Computed values

Within SevenNet-0 (machine-learned potential), ZrN [P6₃/mmc, no. 194] (uniaxial strain ε = -0.5% along [0001]) is found to have a volume of 12.7 A^3/atom. Measurements on unstrained ZrN (Fm-3m) find a volume of 11.99 Å³/atom (diffraction).

MgHg₄O₅ [R3m, no. 160] was studied in GGA-PBE, where its volume equals 17.0 A^3/atom.

Hf₃Zr₂C₂N₃ [R3m, no. 160] (biaxial ε∥ = -1.6%, (0001) plane) was studied in PW91, where its volume equals 12.1 A^3/atom.

Within r²SCAN, HfZr2TiO8 [I-42m] is found to have a volume of 11.0 A^3/atom.

MnSnN₂ [C2/m, no. 12] (biaxial ε∥ = +0.8%, (010) plane) was studied in MACE-MPA-0 (machine-learned potential), where its volume equals 12.1 A^3/atom.

Within GGA-PBE, β-Ga₂Se₃ (biaxial ε∥ = -0.5%, (100) plane) is found to have a volume of 26.0 A^3/atom. In experiments on unstrained Ga2Se3 (Cc), the volume is 24.56 Å³/atom (diffraction).

TiPtSiGe [Pmc2₁, no. 26] (biaxial ε∥ = +3%, (001) plane) was studied in LAK, where its volume equals 17.0 A^3/atom.

Within PET-OMat-S (machine-learned potential), MnCoP [P6̄2m, no. 189] (biaxial ε∥ = +2.4%, (0001) plane) is found to have a volume of 11.6 A^3/atom. Experiment gives unstrained MnCoP (Pnma) a volume of 11.68 Å³/atom (diffraction).

Within PBE+U, HfTiO₂S₂ [Cmmm, no. 65] is found to have a volume of 15.9 A^3/atom.

Ca₃AsSb [Pm3̄m, no. 221] was studied in GGA-PBEsol, where its volume equals 31.9 A^3/atom.

Na₂La₂SbCl₅ [I4/mmm, no. 139] (at 2 GPa) was studied in PBE+D3(BJ), where its volume equals 30.5 A^3/atom.

Within GFN1-xTB (tight binding), AlB₅N₆ [P6̄2m, no. 189] is found to have a volume of 10.2 A^3/atom.

NaCd₂ [Fd3̄m, no. 227] was studied in SevenNet-0 (machine-learned potential), where its volume equals 25.5 A^3/atom.

Within rigid-ion Morse (force field), Ba2TiSnO6 [P4/mmm] is found to have a volume of 13.4 A^3/atom.

Within GGA-PBE, Fe₂Co₃Ag₃ [P4mm, no. 99] is found to have a volume of 13.9 A^3/atom.

Within PET-OMat-S (machine-learned potential), Rb₄ZrSe₄ [P4̄3m, no. 215] is found to have a volume of 39.4 A^3/atom.